Calculations on Cl<sub>2</sub>I<sub>2</sub>ORb<sub>6</sub> (C2/m) with r2SCAN+rVV10 yield a volume of 41.0 Å³ per atom.
Calculations on K<sub>3</sub>NiNp<sub>2</sub>O<sub>9</sub> (P-3m1) with r2SCAN+U yield a volume of 14.0 Å³ per atom.
Calculations on La<sub>4</sub>SiZn (F-43m) with DFT (r2SCAN) yield a volume of 30.8 Å³ per atom.
With DFT (r2SCAN), we obtain for Ba<sub>2</sub>Ca<sub>3</sub>Si<sub>7</sub> (P-62m) a volume of 24.7 Å³ per atom.
Calculations on Fe<sub>14</sub>GeTi (Cmmm) with DFT (r2SCAN) yield a volume of 12.0 Å³ per atom.
With r2SCAN+rVV10, we obtain for Cl<sub>7</sub>Na<sub>3</sub>Tc (Cm) a volume of 27.2 Å³ per atom.
With DFT (r2SCAN), we obtain for Ta3CrAl2C (Fd-3m) a volume of 14.2 Å³ per atom.
With DFT (r2SCAN), we obtain for O<sub>7</sub>SrV<sub>2</sub>Zn (P2<sub>1</sub>/c) a volume of 13.4 Å³ per atom.
Calculations on Bi<sub>2</sub>La<sub>6</sub>PTe<sub>3</sub> (C2/m) with r2SCAN+rVV10 yield a volume of 33.6 Å³ per atom.
With DFT (r2SCAN), we obtain for ThPaNi2As2 (P-3m1) a volume of 18.8 Å³ per atom.
Calculations on C<sub>6</sub>H<sub>6</sub>Cl<sub>2</sub>N<sub>2</sub>OPd (P2<sub>1</sub>/c) with r2SCAN+rVV10 yield a volume of 11.8 Å³ per atom. Measurements on it find a volume of 12.25 Å³/atom (200 K, diffraction).
Calculations on Co<sub>2</sub>Ga<sub>9</sub>Y<sub>3</sub> (Immm) with DFT (r2SCAN) yield a volume of 17.1 Å³ per atom.
Calculations on ordered In<sub>0.25</sub>Al<sub>0.75</sub>Te (P6<sub>3</sub>mc) with r2SCAN+rVV10 yield a volume of 32.3 Å³ per atom.
Calculations on NiTe<sub>2</sub>Zr<sub>6</sub> (P-62m) with DFT (r2SCAN) yield a volume of 21.3 Å³ per atom.
With r2SCAN+rVV10, we obtain for mercury amide chloride (Pmma) a volume of 14.9 Å³ per atom.
With DFT (r2SCAN), we obtain for Ta14WIr (Cmmm) a volume of 17.5 Å³ per atom.